DFT results

| crystal | space group | case | functional | remark | result | experiment |
|---|---|---|---|---|---|---|
| MoSiAs | P4/nmm, No. 129 | - | GGA-PBE | - | ρ 7.072 g/cm3; average nearest-neighbor distance 2.572 angstrom; unit cell dimension a 3.473 angstrom; unit-cell parameter c 7.748 angstrom; average of the 9 shortest interatomic distances from the Mo site 2.656 angstrom | - |
| anti-Ruddlesden–Popper Ca4As2O | I4/mmm, No. 139 | - | TPSS | - | calculated bandgap 1.23 eV | - |
| AgLi3 | P63/mmc, No. 194 | - | GGA-PBEsol | - | ρ 3.267 g/cm3; average nearest-neighbor distance 2.772 angstrom; unit cell dimension a 5.712 angstrom; unit-cell parameter c 4.631 angstrom; average of the 12 shortest interatomic distances from the Li site 2.855 angstrom | - |
| BaPbZr2O6 | Amm2, No. 38 | - | GGA-PBE | - | calculated smallest valence-to-conduction band gap at the same k-point 3.792 eV | - |
| In3P2As | Imm2, No. 44 | - | r²SCAN+D3(BJ) | - | direction-averaged hole mass mh (harmonic mean) 0.140 m_e | - |
| ZnTiCS | R3m, No. 160 | - | r²SCAN | - | calculated bandgap 0.67 eV | - |
| karrooite (MgTi2O5) | Cmcm, No. 63 | - | GGA-PBE | doubtful | CBM effective mass 1.76 m_e | - |
| Sr2BiNbO6 | P4/mmm, No. 123 | - | LAK | - | atomic volume 15.7 Å³/atom | - |
| Ge3Si3N8 | C2, No. 5 | +2.4% biaxial strain in the (010) plane, other dimensions held | GGA-PBE | doubtful | direction-averaged hole mass mh (harmonic mean) 1.422 m_e; strain energy per atom 17.62 meV/atom | - |
| LiGaAsCl | I212121, No. 24 | at 6 GPa | HSE06@PBE | - | calculated bandgap 1.68 eV | - |
| Sn2GeSi | Pmm2, No. 25 | - | GGA-PBEsol | - | unit cell dimension a 4.224 angstrom; unit-cell parameter b 4.288 angstrom; unit-cell parameter c 6.096 angstrom; ρ 5.085 g/cm3; average nearest-neighbor distance 2.549 angstrom | - |
| CaHgAsI | Pmm2 | - | GGA-PBEsol | doubtful | direction-averaged hole mass mh (harmonic mean) 1.822 m_e | - |
| Mn2Fe2PtNi5 | P4mm, No. 99 | - | GGA-PBEsol | - | electronic DOS in a window of about ±0.2 eV centered on the Fermi energy 1.008 states/eV per atom; near-EF spin polarization -44.33 %; highest spin moment of any atom 3.363 Bohr magnetons | - |
| TaNbMo4P6 | Cm, No. 8 | -1.5% biaxial strain in the (100) plane | r²SCAN | - | strain energy per atom 9.114 meV/atom; ⟨σ∥⟩ (tension positive) -6.664 GPa | - |
| h-BN | - | at 1.5 GPa | HSE06@PBE | - | calculated bandgap 4.64 eV | BN (hexagonal, P63/mmc) at ambient pressure: band gap 6.4 eV (approximate) |
| CoNiSi2 | Pmm2 | +4.5% shear strain between [001] and [010] | PET-OMat-S (machine-learned potential) | - | strain energy per atom 9.154 meV/atom; shear stress σs 5.707 GPa | - |
| Hg3SSeTe | P3m1, No. 156 | +1.6% biaxial strain in the (0001) plane | Stillinger-Weber (force field) | - | strain energy per atom 3.571 meV/atom; ⟨σ∥⟩ (tension positive) 1.245 GPa | - |
| Li5MoNAs2 | P4/mmm, No. 123 | - | MACE-MPA-0 (machine-learned potential) | - | E_f -0.46 eV per atom | - |
| GeSi2N4 | R3m, No. 160 | +1.5% uniaxial strain along [0001] | HSE03 | - | calculated smallest valence-to-conduction band gap at the same k-point 3.528 eV | - |
| Sn3AlN | Pm-3m | - | optB88-vdW | doubtful: it includes the strain energy of another functional's geometry | E_f 0.47 eV per atom | - |
| zinc blende InP | - | - | RPBE | - | atomic volume 27.2 Å³/atom | volume 25.27 Å³/atom (diffraction) |
| MoSe2 | - | sheet, +1.2% uniaxial strain in its plane, at right angles to a shortest lattice vector | PW91 | - | direction-averaged hole mass mh (harmonic mean) 0.651 m_e | - |
| GeSiO4 | Cmmm, No. 65 | +1% uniaxial strain along [010] | PET-MAD-S 1.6 (machine-learned potential) | without LO-TO splitting | maximum zone-center phonon frequency (no LO-TO splitting) 878 1/cm | - |
| Cr2SiO4 | Fddd | -1.5% uniaxial strain along [001] | GGA-PBE | - | calculated bandgap 1.69 eV | - |